Calculated properties

trigonal ordered AlP₀.₅As₀.₅ (No. 156) was studied in PET-OMAD-S (machine-learned potential), where its shear modulus (Hill average) equals 37.78 GPa, its Young's modulus (Hill average) equals 96.89 GPa, its elastic constant C11 equals 130.2 GPa, its elastic constant C12 equals 55.10 GPa, its elastic constant C13 equals 37.26 GPa and its elastic constant C33 equals 147.9 GPa.

half-Heusler BiCoZr was studied in PET-OMAD-S (machine-learned potential), where its shear modulus (Hill average) equals 66.01 GPa, its Young's modulus (Hill average) equals 167.9 GPa, its elastic constant C11 equals 247.3 GPa, its elastic constant C12 equals 60.37 GPa, its elastic constant C44 equals 52.15 GPa and its Poisson's ratio (Hill average) equals 0.272. In experiments on BiCoZr (F-43m), the Poisson's ratio is 0.278 (polycrystal, 295 K, ultrasonic speeds of sound).

Within PET-OMAD-S (machine-learned potential), ε-In₂S₃ is found to have a shear modulus (Hill average) of 24.30 GPa, a Young's modulus (Hill average) of 65.97 GPa, an elastic constant C11 of 121.1 GPa, an elastic constant C12 of 69.73 GPa, an elastic constant C13 of 52.38 GPa and an elastic constant C33 of 107.8 GPa.

tetragonal AgLaSb₂ (No. 129) was studied in PBEsol, where its shear modulus (Hill average) equals 35.68 GPa, its Young's modulus (Hill average) equals 91.61 GPa, its elastic constant C11 equals 120.8 GPa, its elastic constant C12 equals 57.18 GPa, its elastic constant C13 equals 53.36 GPa and its elastic constant C33 equals 81.09 GPa.

tetragonal Br₄K₂Pt (No. 123) was studied in PBEsol, where its shear modulus (Hill average) equals 6.91 GPa, its Young's modulus (Hill average) equals 17.46 GPa, its elastic constant C11 equals 27.85 GPa, its elastic constant C12 equals 5.11 GPa and its elastic constant C13 equals 6.49 GPa.

Within PET-OMAD-S (machine-learned potential), L12 TiAl3 (Pm-3m) is found to have a shear modulus (Hill average) of 58.82 GPa, a Young's modulus (Hill average) of 147.0 GPa, a highest zone-centre vibration of the computed cell of 336.8 cm⁻¹, a Poisson's ratio (Hill average) of 0.249, a longitudinal speed of sound in a polycrystal of 7.122 km/s and a transverse speed of sound in a polycrystal of 4.115 km/s. When TiAl3 (I4/mmm) is measured, the Poisson's ratio is 0.18. When TiAl3 (tI8, I4/mmm) is measured, the shear modulus is 93 GPa (polycrystal, average of single-crystal constants) and the Young's modulus is 215.7 GPa (polycrystal, average of single-crystal constants).

Within PBEsol, beta-cristobalite O₂Si (No. 122) (P = 8 GPa) is found to have a shear modulus (Hill average) of 31.88 GPa, a Young's modulus (Hill average) of 79.17 GPa, an elastic constant C11 of 89.97 GPa, an elastic constant C12 of -0.81 GPa and an elastic constant C13 of 58.87 GPa. Measurements on O2Si (amorphous) at ambient pressure find a Young's modulus of 73.1 GPa (293 K). Measurements on O2Si (amorphous, vitreous) at ambient pressure find a shear modulus of 31 GPa (298 K).

trigonal BaGaGeH (No. 156) was studied in PBEsol, where its shear modulus (Hill average) equals 39.19 GPa, its Young's modulus (Hill average) equals 93.05 GPa, its elastic constant C11 equals 123.3 GPa, its elastic constant C12 equals 22.60 GPa and its elastic constant C13 equals 27.24 GPa.

Within PBEsol, scheelite SrWO4 (I41/a) is found to have a shear modulus (Hill average) of 31.87 GPa, a Young's modulus (Hill average) of 83.27 GPa, an elastic constant C11 of 120.0 GPa, an elastic constant C12 of 64.57 GPa, an elastic constant C13 of 44.26 GPa and an elastic constant C33 of 104.7 GPa.

tetragonal HfN₃NbTa (No. 107) was studied in MACE-MPA-0 (machine-learned potential), where its shear modulus (Hill average) equals 112.5 GPa, its Young's modulus (Hill average) equals 303.2 GPa, its elastic constant C11 equals 506.8 GPa, its elastic constant C12 equals 323.4 GPa, its elastic constant C13 equals 207.4 GPa and its elastic constant C33 equals 507.1 GPa.

tetragonal ordered Si₀.₅Ge₀.₂₅Sn₀.₂₅ (No. 115) (-1% isotropic strain within the (001) plane) was studied in PBEsol, where its shear modulus (Hill average) equals 45.96 GPa, its Young's modulus (Hill average) equals 114.0 GPa, its elastic constant C11 equals 142.9 GPa, its elastic constant C12 equals 25.90 GPa, its elastic constant C13 equals 49.62 GPa and its elastic constant C33 equals 123.5 GPa.

Within PBEsol, rocksalt IRb is found to have a shear modulus (Hill average) of 5.27 GPa, a Young's modulus (Hill average) of 13.65 GPa, an elastic constant C11 of 27.28 GPa, an elastic constant C12 of 2.92 GPa and an elastic constant C44 of 2.77 GPa. As measured, it has a shear modulus of 5.02 GPa (rock salt, 300 K, Hill average of measured single-crystal constants, ultrasonic pulse), a Young's modulus of 13.04 GPa (NaCl structure, polycrystal, 298 K, Voigt-Reuss-Hill average of single-crystal constants, from single-crystal elastic constants), a C11 of 25.8 GPa (295 K), a C12 of 3.7 GPa (NaCl structure, single crystal, 298 K, adiabatic, ultrasonic) and a C44 of 2.78 GPa (NaCl structure, single crystal, 298 K, adiabatic, ultrasonic).

Within PBEsol, rock-salt SrO (Fm-3m) is found to have a shear modulus (Hill average) of 59.71 GPa, a Young's modulus (Hill average) of 147.9 GPa, an elastic constant C11 of 184.7 GPa, an elastic constant C12 of 48.96 GPa, an elastic constant C44 of 54.82 GPa and a Poisson's ratio (Hill average) of 0.238. When it is measured, the shear modulus is 59 GPa (cubic, 293 K, polycrystal average from single-crystal data), the Young's modulus is 143 GPa (cubic, polycrystal, 293 K), the C11 is 160.1 GPa (rock salt, single crystal), the C12 is 43.5 GPa (cubic, single crystal, 300 K), the C44 is 59.5 GPa (single crystal, 200 K) and the Poisson's ratio is 0.21 (cubic, 293 K, polycrystal average from single-crystal data).

Within PET-OMat-S (machine-learned potential), trigonal In₂N₃Sc (No. 164) is found to have a shear modulus (Hill average) of 95.92 GPa, a Young's modulus (Hill average) of 242.6 GPa, an elastic constant C11 of 327.7 GPa, an elastic constant C12 of 107.6 GPa, an elastic constant C13 of 89.17 GPa and an elastic constant C33 of 318.9 GPa.

Within PBEsol, antifluorite Na₂Se is found to have a shear modulus (Hill average) of 15.15 GPa, a Young's modulus (Hill average) of 37.83 GPa, an elastic constant C11 of 45.58 GPa, an elastic constant C12 of 14.82 GPa, an elastic constant C44 of 15.00 GPa and a highest zone-centre vibration of the computed cell of 224.6 cm⁻¹.

tetragonal AgInTe₂ (No. 122) was studied in PBEsol, where its shear modulus (Hill average) equals 14.39 GPa, its Young's modulus (Hill average) equals 38.97 GPa, its elastic constant C11 equals 56.08 GPa, its elastic constant C12 equals 38.63 GPa, its elastic constant C13 equals 38.62 GPa and its elastic constant C33 equals 55.91 GPa.